Computed values

* cubic iron gallium boride (Fe3GaB) in Pm-3m, spins ferromagnetic: PW91 cell volume per atom 11.3 Å3/atom
* Zr2CS MAX phase in P63/mmc, +1.2% biaxial strain in the (11-20) plane: PET-OMAD-S (machine-learned potential) cell volume per atom 15.3 Å3/atom; vs experiment: unstrained Zr2CS (P63/mmc): volume 15.12 Å³/atom (diffraction)
* trigonal GeBi2Sb2Te7 in P3m1: rVV10 formation enthalpy -0.16 eV atom⁻¹
* orthorhombic barium strontium titanium oxide (Ba2SrTi3O9) in Amm2, +2.4% biaxial strain in the (001) plane: PBEsol strain energy 14.71 meV/atom, average of the two in-plane principal stresses (tension taken as positive) 7.633 GPa
* rhombohedral NaLiSb2F12 in R-3m, +1.6% biaxial strain in the (10-10) plane, other dimensions held: PBE (remark: doubtful) harmonic average of the effective mass of holes over crystal directions 4.870 m0
* cubic Co-Pd compound CoPd in Pm-3m: MACE-MPA-0 (machine-learned potential) cell volume per atom 13.7 Å3/atom
* monoclinic tin tungsten oxide (SnWO5) in Cm, +1.5% biaxial strain in the (001) plane: HSE06 calculated direct gap E_g,dir 3.769 eV
* Ga2SeS in P-6m2: HSE06 calculated direct gap E_g,dir 1.930 eV
* rhombohedral LuLiH2F2 in R3m: optB88-vdW cell volume per atom 12.1 Å3/atom
* tetragonal lanthanum silicide (La5Si3) in I4/mcm, +2.4% shear strain between [100] and [001]: PBEsol density of states N(E) averaged over approximately E_F ± 0.4 eV 0.951 states/eV per atom, strain energy 1.459 meV/atom, σ_shear 0.746 GPa
* InGa3O6 in R3: PBEsol calculated direct gap E_g,dir 1.905 eV; vs experiment: In0.5Ga1.5O3 (alloy, monoclinic beta-Ga2O3 type (dominant), C2/m): band gap 4.55 eV (film)
* cubic nickel monosilicide (NiSi) in P213, on the lattice of RuSi: PBE density of states N(E) averaged over approximately E_F ± 0.2 eV 0.425 states/eV per atom
* tetragonal hafnium(IV) oxide, -2% biaxial strain in the (001) plane: PBE strain energy 17.09 meV/atom, average of the two in-plane principal stresses (tension taken as positive) -12.16 GPa
* orthorhombic barium lead tin oxide (BaPbSn2O6) in Amm2: PBEsol electron effective mass m* 0.23 m0
* EuZnSiSe4 in Ama2, -1% biaxial strain in the (010) plane: LDA net magnetization 1.00 μB/atom
* orthorhombic ordered Ta0.5Nb0.5N in Imm2: PBE harmonic average of the effective mass of holes over crystal directions 0.170 m0
* tetragonal Fe-Pt-Pd compound Fe2PtPd in P4/mmm: PBEsol density of states N(E) averaged over approximately E_F ± 0.2 eV 0.669 states/eV per atom, mean Fermi velocity ⟨v_F⟩ 4.583 10⁵ m/s, DOS spin polarization near E_F -50.68 %, maximum local spin moment 3.021 Bohr magnetons
* tetragonal HfZrNbGeO8 in I-4: PBEsol density 7.346 g/cm³, mean nearest-neighbour distance 1.914 Å, lattice parameter a 4.957 Å, length of lattice vector c 10.36 Å, average of the 4 shortest interatomic distances from the Nb site 1.959 Å
* hexagonal Cs4PCl in P-6m2: HSE06 calculated direct gap E_g,dir 1.095 eV
* rhombohedral scandium cadmium indium oxide (ScCdInO4) in R3m, at 7.5 GPa: LDA harmonic average of the effective mass of holes over crystal directions 1.905 m0
* tetragonal BNT (NaBiTi2O6) in P4mm: PBEsol polycrystalline transverse sound velocity 2.421 km s⁻¹, Debye temperature from elastic wave velocities 350.4 K
* tetradymite-type Sb2SeTe2, +1.6% biaxial strain in the (0001) plane: r2SCAN+D3(BJ) cell volume per atom 31.3 Å3/atom; vs experiment: unstrained Sb2SeTe2 (R-3m): volume 30.32 Å³/atom (302 K, diffraction)
* tetragonal barium calcium titanium oxide (BaCaTi2O6) in P4mm: PBE Voigt–Reuss–Hill shear modulus 35.11 GPa, Hill Young's modulus E_H 90.36 GPa, stiffness matrix element C11 247.9 GPa, stiffness matrix element C12 110.5 GPa, stiffness matrix element C13 72.58 GPa
* InBeN in Cmce: AM05 calculated band-gap energy 0.00 eV
* beta-NiMn: PBEsol cell volume per atom 11.9 Å3/atom; vs experiment: volume 13.23 Å³/atom (diffraction)
* Hg4SnSe4Te in R3m: rev-vdW-DF2 density 8.950 g/cm³, mean nearest-neighbour distance 2.880 Å, lattice parameter a 4.158 Å, length of lattice vector c 50.72 Å, average of the 3 shortest interatomic distances from the Hg site 2.852 Å
* Ga3PAs2 in Imm2, +3.38% shear strain between [010] and [100]: PBE+D3 strain energy 2.421 meV/atom, σ_shear 1.017 GPa
* tetragonal sodium scandium niobium oxide (NaScNb2O6) in P4/mmm: PBE cell volume per atom 12.6 Å3/atom
* trigonal magnesium zinc oxide (Mg2ZnO3) in P-3m1, +2% biaxial strain in the (0001) plane: HSE03 calculated band-gap energy 4.46 eV
* orthorhombic zirconium(IV) oxide (ZrO2) in Pbcn, +6.75% shear strain between [100] and [001]: PBEsol electron effective mass m* 1.17 m0
* A15 V3Si in Pm-3n: r2SCAN density 5.851 g/cm³, mean nearest-neighbour distance 2.410 Å, lattice parameter a 4.683 Å, average of the 12 shortest interatomic distances from the Si site 2.618 Å; vs experiment: density 5.67 g/cm³ (A15, fast-neutron irradiated, hydrostatic weighing), a = 4.728 Å (A15)
* hexagonal Pt-Zn-Sn compound Pt3Zn3Sn2 in P-6m2, +3% biaxial strain in the (0001) plane: PET-OMat-S (machine-learned potential) cell volume per atom 17.7 Å3/atom